Simulation summary

HSEsol predicts that Sr2SnSe5 (P21212) has an energy of formation of -1.34 eV per atom.
LAK predicts that tetragonal CsPb2Br5 (structure relaxed with r2SCAN+rVV10) has a calculated band gap of 3.66 eV. Experimentally, it has an optical gap of 3.4 eV (tetragonal layered, single crystal, UV-vis absorption).
BLYP gives Na2In2GeS6 (Cc) a volume of 28.4 Å³ per atom. In experiments on it, the volume is 25.07 Å³/atom (293 K, diffraction).
PBEsol gives Ni2P (P-62m) a lattice constant a of 5.802 Å and a lattice constant c of 3.321 Å. Experimentally, Ni2P (P-62m) has a = 5.864 Å (Fe2P type, annealed at 850 C, XRD).
optB88-vdW predicts that type-a KCuF3 (remark: in its own antiferromagnetic order) has a net moment of 0.00 μB per atom.
optB86b-vdW gives GdVO4 (I41/amd) (remark: in its own antiferromagnetic order) a net moment of 0.00 μB per atom.
r2SCAN gives Pb2MnO4 (P-421c) a volume of 15.2 Å³ per atom. Measurements on Pb2MnO4 (P-421c) find a volume of 14.98 Å³/atom (diffraction).
optB86b-vdW predicts that rock-salt YbS (Fm-3m) (remark: without LO-TO splitting) has a top optical phonon of 232 cm⁻¹. When YbS (Fm-3m) is measured, the zone-centre TO phonon is 203 cm⁻¹ (77 K, IR).
PET-OMAD, harmonic, on a structure that the potential relaxed and DFT didn't gives zinc-blende AlAs (F-43m) (remark: without LO-TO splitting) a top optical phonon of 350 cm⁻¹. In experiments on it, the highest zone-centre phonon is 363 cm⁻¹ (zinc blende, Raman).
optB86b-vdW predicts that C15 ZrCo2 has an energy of formation of -0.35 eV per atom. As measured, ZrCo2 (Fd-3m) has a formation enthalpy of -107 kJ/mol (298 K, direct synthesis calorimetry).
revTPSS gives double perovskite Ba2MgWO6 (Fm-3m) (remark: without LO-TO splitting) a top optical phonon of 802 cm⁻¹. When it is measured, the highest zone-centre phonon is 812 cm⁻¹ (powder, Raman).
r2SCAN+rVV10 gives L21 Co2FeSi a cohesive energy of 5.36 eV per atom.
optB86b-vdW predicts that LiSrAl3N4 (P-1) has a volume of 11.6 Å³ per atom.
r2SCAN+D4 predicts that URu2Si2 (I4/mmm) has a spin moment of U of 2.24 μB. In experiments on URu2Si2 (I4/mmm), the ordered moment is 0.03 μB (for U, approximate saturation moment).
LAK predicts that YbIn3 (Pm-3m) has an energy of formation of -0.43 eV per atom.
r2SCAN0 gives GdFeO3 (Pnma) (remark: in its own antiferromagnetic order) a net moment of 0.00 μB per atom. Measurements on GdFeO3 (Pnma) find a saturation moment per atom of 0.0098 μB (orthoferrite, in a saturating field, weak ferromagnetic moment of canted antiferromagnet).
PBEsol predicts that CuF (F-43m) has a lattice constant a of 4.765 Å.
revPBE gives zircon-type YAsO4 (I41/amd) a lattice constant a of 7.211 Å and a lattice constant c of 6.367 Å. In the lab, it shows a = 7.046, c = 6.289 Å (single crystal, single-crystal X-ray diffraction).
PET-OMATPES (a learned potential that was trained on r2SCAN), at its own relaxed structure and not DFT's gives NaCl-type RbH an energy of formation of -0.32 eV per atom. Experimentally, it has a formation enthalpy of -0.271 eV/atom (single crystal, 298 K).
PBE+D3 predicts that RbPSe6 (Pca21) has a lattice constant a of 11.835 Å, a lattice constant b of 6.761 Å and a lattice constant c of 11.187 Å. Experimentally, it has a = 11.776, b = 6.858, c = 11.46 Å (293 K, diffraction, on the paper's own axes).
r2SCANh predicts that alpha-Sb5O7I has an energy of formation of -1.30 eV per atom.
B3LYP gives Ta3N5 (Cmcm) a calculated band gap of 2.64 eV.
B3LYP gives Nb2SnC MAX phase an energy of formation of -0.40 eV per atom.
LAK predicts that CdI2-type VCl2 has a lattice constant a of 3.662 Å and a lattice constant c of 5.792 Å. Experimentally, it has a = 3.6, c = 5.83 Å (CdI2 type, X-ray powder diffraction).